Computed values

CaPd3S4 (space group Pm-3n), Se substituting for S, 1 in 16 by HSE06 => theoretical energy gap between occupied and unoccupied states 0.083 eV
stannite Cu2ZnGeTe4, Ta_Zn defect, site fraction 1/4 by r2SCAN+rVV10 => theoretical energy gap between occupied and unoccupied states 0.000 eV
pilsenite (Bi4Te3), S_Te defect (6-fold site), site fraction 1/12 by HSE06 (remark: doubtful: the k-points may have missed a band edge, or a crossing of bands) => theoretical energy gap between occupied and unoccupied states 0.053 eV
In3Ga3Al2Sb8 (space group Cm), neutral F_i defect, supercell size: 48 atoms by r²SCAN => theoretical energy gap between occupied and unoccupied states 0.000 eV
Ba2YB2O6Cl (space group P2_1/m), neutral V_O defect (site 3 of 4), supercell size: 48 atoms by GW (G0W0@r2SCAN) => theoretical energy gap between occupied and unoccupied states 3.922 eV
Na2FeSe2 (space group Ibam) by PBEsol (remark: not the ground state) => theoretical energy gap between occupied and unoccupied states 0.143 eV, theoretical widest band gap in the vicinity of the Fermi level 0.348 eV
ZrSHCl (space group R3m), neutral V_Cl defect, supercell size: 28 atoms by HSE06+D3(BJ) => theoretical energy gap between occupied and unoccupied states 0.915 eV, total spin moment per cell 1 μ_B, maximum atom-resolved spin moment 0.140 μ_B
ZnFePO5 (space group P-1), As_P defect, site fraction 1/4 by r²SCAN => theoretical energy gap between occupied and unoccupied states 1.206 eV
In2AlBSb4 (space group Pmm2), Si_B defect, site fraction 1/4 by HSE06 => theoretical energy gap between occupied and unoccupied states 0.000 eV
WMoSTe3 (space group Cm), As_Te defect (site 1 of 3), site fraction 1/12 by r²SCAN (remark: doubtful: the moment doesn't fit the electron count, so bands are partly filled on this k-mesh) => theoretical energy gap between occupied and unoccupied states 0.000 eV
α-NaFeO2-type KCeS2 by HSE06 => theoretical energy gap between occupied and unoccupied states 2.648 eV, maximum atom-resolved spin moment 0.979 μ_B; vs experiment: ordered moment 0.32 μB (delafossite, rhombohedral, for Ce, 0.072 K, neutron powder diffraction)
Cd5HgS6 (space group P2), Bi substituting for S (next to 4 Cd), 1 in 12 by LDA => theoretical energy gap between occupied and unoccupied states 0.000 eV
CuHgF5 (space group P-1), Al_Hg defect, site fraction 1/4 by HSE06 => theoretical energy gap between occupied and unoccupied states 0.997 eV, total spin moment per cell 1 μ_B, maximum atom-resolved spin moment 1.224 μ_B
Ga4AlP3Sb2 (space group Cm), neutral V_P defect (next to 1 Al and 3 Ga), supercell size: 30 atoms by HSE06 => theoretical energy gap between occupied and unoccupied states 0.000 eV
chalcopyrite cadmium germanium diphosphide, vanadium dopant on a cadmium site, dopant: V, 25% by HSE12 => theoretical energy gap between occupied and unoccupied states 1.056 eV, total spin moment per cell 3 μ_B, maximum atom-resolved spin moment 2.467 μ_B
ScAsS (space group P4/nmm) by PBEsol => theoretical energy gap between occupied and unoccupied states 0.000 eV
Sn4Si4CGe7 (space group P1), Ga_Si defect (site 4 of 4), site fraction 1/8 by optB88-vdW => theoretical energy gap between occupied and unoccupied states 0.000 eV
GeSi10C (space group P3m1), As_Si defect (site 2 of 10), site fraction 1/40 by HSE06 => theoretical energy gap between occupied and unoccupied states 0.000 eV
Ba3CaFe2O9 (space group P-3m1), neutral Ca-on-Ba antisite (site 1 of 2), 30-atom cell by PBEsol+U => theoretical energy gap between occupied and unoccupied states 0.287 eV
Ag3PTe4 (space group Pmn2_1) by HSE06 => theoretical energy gap between occupied and unoccupied states 0.752 eV
Sc6Cu2O (space group P2_1/c), Co_Cu defect, site fraction 1/8 by HSE06 => theoretical energy gap between occupied and unoccupied states 0.000 eV
Hg2SnSiAs4 (space group I-4) by PBEsol => theoretical energy gap between occupied and unoccupied states 0.000 eV
TlCuMnSe2 (space group I-4m2), neutral Mn_Cu defect, supercell size: 25 atoms by optB88-vdW (remark: not the ground state) => theoretical energy gap between occupied and unoccupied states 0.000 eV
chalcopyrite CdSnAs2 (space group I-42d), Al substituting for Cd, 1 in 8 by HSE06 => theoretical energy gap between occupied and unoccupied states 0.000 eV